Simulation summary

V2NbMoO8 [Cmmm] by PBEsol => longest distance from V to its first shell of neighbours 1.957 Å
CuAlC2O6 [R-3, no. 148], -0.75% (0001) biaxial strain by PBEsol => lattice constant a 4.540 Å, lattice constant c 15.01 Å, density 3.915 g/cm³, mean distance to the nearest neighbour 1.444 Å, shortest distance from Cu to its first shell of neighbours 2.228 Å, longest distance from Cu to its first shell of neighbours 2.228 Å
rock-salt VN [Fm-3m] by PBE => density of states within about 0.2 eV of the Fermi level 0.851 states/eV per atom, shear modulus (Hill average) 163.3 GPa, Young's modulus (Hill average) 418.1 GPa, elastic constant C11 616.0 GPa, elastic constant C12 167.7 GPa, elastic constant C44 131.8 GPa; vs observed: shear modulus = 142 GPa (NaCl type), Young's modulus = 380 GPa (cubic, 298 K); VN (Fm-3m): C11 = 533 GPa (film, line-focus acoustic microscopy), C12 = 135 GPa (film, line-focus acoustic microscopy); VN (cubic, Fm-3m): C44 = 138 GPa (epitaxial single-crystal film on MgO(001), 1.2 um thick, SAW velocity directional variation)
Ti3Ir3GeSi2 [P-6, no. 174], -1% (0001) biaxial strain by PET-OMAD-S (machine-learned potential) => volume 14 Å³ per atom
PbCdS2 [I4/mcm, no. 140] by PBE => formation energy -0.4 eV per atom
Al [Im-3m] by LDA (VWN) (remark: doubtful) => mean Fermi velocity 16.27 10⁵ m/s
KLaTiBiO6 [F-43m] by MACE-MPA-0 (machine-learned potential) => lowest optical phonon at the zone centre (negative if imaginary) -245.8 cm⁻¹
TiO2 [P42/nmc, no. 137] by LDA => volume 9 Å³ per atom; vs observed: TiO2 (P42/mnm): volume = 10.38 Å³/atom (diffraction)
Al4As3 [R-3m, no. 166] by PBE => density of states within about 0.2 eV of the Fermi level 0.298 states/eV per atom
Co4FePt3 [I4/mmm], +1% biaxial strain in the (001) plane by PBEsol => volume 13 Å³ per atom
orthorhombic CaBr2 by PBE+SOC => electron effective mass 0.81 electron masses
ScAlSiO [R-3m, no. 166] by SevenNet-l3i5 (machine-learned potential) (remark: without LO-TO splitting) => highest zone-center phonon 714 cm⁻¹
cubic K2Sn2O3, +0.8% (111) biaxial strain by PET-MAD-S 1.6 (machine-learned potential) => energy relative to the unstrained cell 0.502 meV/atom, mean in-plane stress, positive in tension 0.466 GPa
BaCuSnS4 [I4mm, no. 107] by PBE+D3 (remark: doubtful: it includes the strain energy of another functional's geometry) => formation energy -0.6 eV per atom
Al4AsSb3 [R3m], +3% biaxial strain in the (0001) plane, other dimensions held by PBEsol (remark: doubtful: the gap is so narrow that the bands may be inverted) => hole mass (harmonic mean over directions) 0.149 m_e
ordered Sn0.5Ge0.5Pb2 [P3m1, no. 156], external pressure of 1.5 GPa by r²SCAN => lattice constant a 4.645 Å, lattice constant c 11.58 Å, density 7.829 g/cm³, mean distance to the nearest neighbour 2.813 Å, shortest distance from Sn to its first shell of neighbours 2.870 Å, longest distance from Sn to its first shell of neighbours 2.908 Å
cubic PbTiO3, external pressure of 8 GPa by r²SCAN => lattice constant a 3.890 Å, density 8.551 g/cm³, mean distance to the nearest neighbour 2.106 Å, mean distance from the Pb site to its 12 nearest neighbours 2.750 Å; vs observed: PbTiO3 (cubic perovskite, Pm-3m) at ambient pressure: a = 3.964 Å (cubic phase); PbTiO3 (tetragonal, P4mm) at ambient pressure: density = 7.95 g/cm³ (single crystal, 293 K)
Cr2AlB2 [Cmmm, no. 65] by PBEsol => density of states within about 0.2 eV of the Fermi level 0.490 states/eV per atom
SrIn2Ag [P4/mmm, no. 123], under uniaxial strain of +3% in the [100] direction by PET-OMat-S (machine-learned potential) (remark: without LO-TO splitting) => highest zone-center phonon 126 cm⁻¹
CsLuF4 [R-3m, no. 166] by PBE (remark: doubtful; without LO-TO splitting) => highest zone-center phonon 459 cm⁻¹
FeSe [P4/nmm], on the lattice of FeTe by r2SCAN+rVV10 (remark: without LO-TO splitting) => highest zone-center phonon 344 cm⁻¹
zinc-blende GaN [F-43m, no. 216] by PBE0@PBE => computed band gap 3.9 eV; vs observed: band gap = 3.24 eV (zincblende, 300 K, direct)
In2ScAl2N5 [R3m, no. 160] by PET-OMat-S (machine-learned potential) => shear modulus (Hill average) 63.05 GPa, Young's modulus (Hill average) 165.1 GPa, elastic constant C11 243.2 GPa, elastic constant C12 94.03 GPa, elastic constant C13 80.36 GPa, elastic constant C33 306.8 GPa
ordered Zr0.25Ti0.75N [P4/mmm, no. 123] by PET-OMAD-S (machine-learned potential) => volume 10 Å³ per atom
VGeSi [F222] by PET-OMat-S (machine-learned potential) => formation energy -0.3 eV per atom
hexagonal CsMgCl3 [P63/mmc], -2.4% biaxial strain in the (0001) plane by PBE (remark: without LO-TO splitting) => highest zone-center phonon 364 cm⁻¹
TiMo2NbS8 [P3m1, no. 156], -1% (0001) biaxial strain by PBE+D3(BJ) => density of states within about 0.4 eV of the Fermi level 0.292 states/eV per atom, energy relative to the unstrained cell 3.201 meV/atom, mean in-plane stress, positive in tension -2.610 GPa
Ru5Co3Al8 [Pmmm, no. 47] by PBEsol => formation energy -0.6 eV per atom
NaLi3Ta2Nb2O12 [Cm, no. 8], +3% (001) biaxial strain by CHGNet 0.3.0+D3(BJ) (machine-learned potential) => energy relative to the unstrained cell 9.015 meV/atom, mean in-plane stress, positive in tension 3.008 GPa
CaMnS2 [I41/amd, no. 141] by PBE => density 3.285 g/cm³, mean distance to the nearest neighbour 2.672 Å, lattice constant a 7.680 Å, lattice constant c 10.91 Å, mean distance from the S site to its 6 nearest neighbours 2.722 Å
BaSrHfTiO6 [P4/nmm, no. 129], -2.25% equibiaxial strain in (001), other strain components zero by PBE (remark: doubtful) => electron effective mass 0.66 electron masses
ScCu2GaO4 [P-3m1, no. 164], +1.5% (0001) biaxial strain by r²SCAN (remark: doubtful) => hole mass (harmonic mean over directions) 2.176 m_e